Calculated properties

With MACE-MPA-0 (machine-learned potential), we obtain for TiTaPt2AlCu3 [Pmm2] (-2% biaxial strain in the (001) plane) a cell volume per atom of 14.4 Å^3/atom.
Calculations on ScYO₄ [Cm, #8] with AM05 (remark: doubtful: it includes the strain energy of another functional's geometry) yield a formation energy from the elements of -2.99 eV/atom.
Calculations on magnesium scandium selenide [I4̄, #82] with optPBE-vdW (remark: without LO-TO splitting) yield a top zone-centre optical mode of 289 cm^-1.
Calculations on Mn2Co4AlGe [P4/mmm] (+3% uniaxial strain along [001]) with PET-OMat-S (machine-learned potential) yield a cell volume per atom of 11.7 Å^3/atom.
Calculations on Pd₈Hf [I4/mmm, #139] with r2SCAN meta-GGA yield an electronic DOS in a window of about ±0.2 eV centered on the Fermi energy of 0.867 states/eV per atom.
With DFT-LDA, we obtain for InAu₂ [P6₃/mmc, #194] a formation energy from the elements of -0.13 eV/atom.
Calculations on CoRhAl [P3m1] with PET-OMat-S (machine-learned potential) yield a formation energy from the elements of -0.10 eV/atom.
With PET-OMat-S (machine-learned potential), we obtain for Ni₂Ru₅Si₄ [P3m1, #156] a lowest Γ-point phonon frequency excluding acoustic modes (imaginary reported as negative) of 60.27 cm^-1.
With revTPSS, we obtain for LaMg₂As₂ [P3̄m1, #164] an electronic DOS in a window of about ±0.2 eV centered on the Fermi energy of 0.361 states/eV per atom.
Calculations on gadolinium orthogallate [Pm3̄m, #221] (at the lattice parameters of LaGaO₃) with DFT (PBEsol) yield a magnetic moment per atom of 1.40 μB per atom.
With r²SCAN+D3(BJ)-ATM, we obtain for Al₂Ca₆O [Fm3̄m, #225] (at the lattice parameters of Ca₆In₂O) a computed band gap of 0.00 eV.
With rVV10, we obtain for C₁₆H₂₂O₈ [P1̄, #2] (pressure: 3 GPa) a cell volume per atom of 7.9 Å^3/atom. Measurements on C16H22O8 (P-1) at ambient pressure find a volume of 9.77 Å³/atom (293 K, diffraction).
Calculations on Pd₈Mo [I4/mmm, #139] ((001)-plane biaxial strain: -1.5%) with HSE06 hybrid DFT yield a cell volume per atom of 14.6 Å^3/atom.
With MACE-MPA-0+D3(BJ) (machine-learned potential), we obtain for CdHgZn3Se5 [Imm2] (+3% biaxial strain in the (001) plane, other dimensions held) a strain-induced change in total energy of 15.08 meV atom⁻¹ and a mean in-plane normal stress in the tension-positive convention of 2.978 GPa.
With DFT (PBEsol), we obtain for Ag₂MgSiSe₄ [I4̄2m, #121] a lattice constant a of 5.784 Å, a c lattice constant of 11.77 Å, a D_calc of 4.924 g cm⁻³ and a nearest-neighbor distance averaged over all atoms of 2.413 Å.
With SevenNet-l3i5 (machine-learned potential), we obtain for CoFe₃Mn [I4mm, #107] (remark: doubtful: it relaxed to a cell whose proportions differ from the given one's by over 8%) a c44 of 134.4 GPa, a Poisson's ratio (Voigt–Reuss–Hill average) of 0.360, a longitudinal acoustic velocity (polycrystalline average) of 6.390 km/s, a speed of sound (shear waves, polycrystal) of 2.992 km/s and a Debye characteristic temperature from elastic data of 442.8 K.
Calculations on W2CrSe4Te2 [P3m1] (at 6 GPa) with rev-vdW-DF2 yield a cell volume per atom of 20.1 Å^3/atom.
Calculations on Al₅Ni₃PtIr [P4mm, #99] (+2.4% biaxial strain in (001), no Poisson relaxation) with BLYP yield a computed band gap of 0.00 eV.
Calculations on In₂GeS₄ [I4̄m2, #119] (pressure: 8 GPa) with LAK yield an electronic DOS in a window of about ±0.2 eV centered on the Fermi energy of 0.115 states/eV per atom.
With r2SCAN meta-GGA, we obtain for Nb₅Se₄ [I4/m, #87] (under +2.25% shear between [001] and [100]) a nearest-neighbor distance averaged over all atoms of 2.640 Å, a minimum distance from Nb to its nearest neighbors of 2.613 Å and a longest Nb–neighbour distance in the first coordination sphere of 2.899 Å.
Calculations on Au₄V [I4/m, #87] (spin-parallel state) with DFT-LDA yield an electronic DOS in a window of about ±0.4 eV centered on the Fermi energy of 0.823 states/eV per atom, a spin polarization near EF of 66.54 % and a largest atomic spin magnetic moment of 1.415 μB. Measurements on Au4V (I4/m) find an ordered moment of 1 μB (for V, pulsed-field magnetization).
Calculations on PuNaKCl₆ [Cm, #8] with PBEsol+SOC yield a magnetic moment per atom of 0.41 μB per atom.
With PBEsol+D3(BJ), we obtain for CdKRbO₂ [I4mm, #107] ((001)-plane biaxial strain: -3%) an average electron effective mass of 0.67 m_e.
Calculations on PtSrO₃ [P6₃/mmc, #194] with r²SCAN+rVV10 yield a computed lowest direct band-gap energy E_dir of 2.381 eV.
With SevenNet-l3i5 (machine-learned potential), we obtain for Co5Ni3Cu2 [Amm2] a cell volume per atom of 11.0 Å^3/atom.
With r²SCAN+D3(BJ)-ATM, we obtain for Sn₃TaSSe₇ [P3m1, #156] a computed band gap of 0.00 eV.
With r²SCAN-L, we obtain for Rb2Cu6SnGe [R3m] an electronic DOS in a window of about ±0.2 eV centered on the Fermi energy of 0.238 states/eV per atom.
Calculations on TaLiS₃ [Pnma, #62] ((010)-plane biaxial strain: +2%) with r2SCAN meta-GGA yield a cell volume per atom of 20.2 Å^3/atom.
With DFT (PBEsol), we obtain for IrCoNb₂ [Pmn2₁, #31] ((010)-plane biaxial strain: -1.5%) an electronic DOS in a window of about ±0.2 eV centered on the Fermi energy of 0.642 states/eV per atom, a strain-induced change in total energy of 3.541 meV atom⁻¹ and a mean in-plane normal stress in the tension-positive convention of -2.079 GPa.
With PET-OMat-S (machine-learned potential), we obtain for CuCoO₄ [I4₁md, #109] a lowest Γ-point phonon frequency excluding acoustic modes (imaginary reported as negative) of -109.5 cm^-1.
With MACE-MPA-0 (machine-learned potential), we obtain for fluorite-type silicon dioxide a total energy with respect to the Pa3̄ structure of 583.9 meV atom⁻¹.
With r2SCAN meta-GGA, we obtain for SrBaPBr [R3m, #160] an average electron effective mass of 0.48 m_e.